crystal, space group, theory, atomic volume [Å³ per atom], experimental value
C₁₄H₁₅N₃O₄S, "P1̄, triclinic", r²SCAN+rVV10, 9.2, -
SrIrIn3Ga, Pmma, r²SCAN, 22.8, -
Pt₉La₂Ba, "R3̄m, rhombohedral", r²SCAN, 19.7, -
MoZnMg₂N₄, "I4̄2m, tetragonal", r²SCAN, 12.6, -
YBa₃Sb₃, "C2/c, monoclinic", r²SCAN+rVV10, 38.6, -
C5H4O3, P21/c, r²SCAN+rVV10, 9.4, "volume 9.97 Å³/atom (120 K, diffraction)"
Al₃PdHf₃Si₂, "P6̄2m, hexagonal", r²SCAN, 16.5, -
GeIrSe, "P2₁, monoclinic", r²SCAN, 18.1, -
TlPbLaBr6, P-31c, r²SCAN+rVV10, 38.6, -
Sc3Zr, Imm2, r²SCAN, 24.3, -
BiPr₃Cs₄S₈, "R3̄m, rhombohedral", r²SCAN+rVV10, 31.1, -
FeLuBr, "P3̄m1, trigonal", r²SCAN+rVV10, 22.4, -